Computed values

At the r2SCAN level, tetragonal pentavanadium trisilicide shows an atomic volume of 13.0 Å3/atom. As measured, it has a volume of 13.21 Å³/atom (diffraction).
According to r2SCAN, Sc3Sn4B [P-1] has an atomic volume of 21.0 Å3/atom.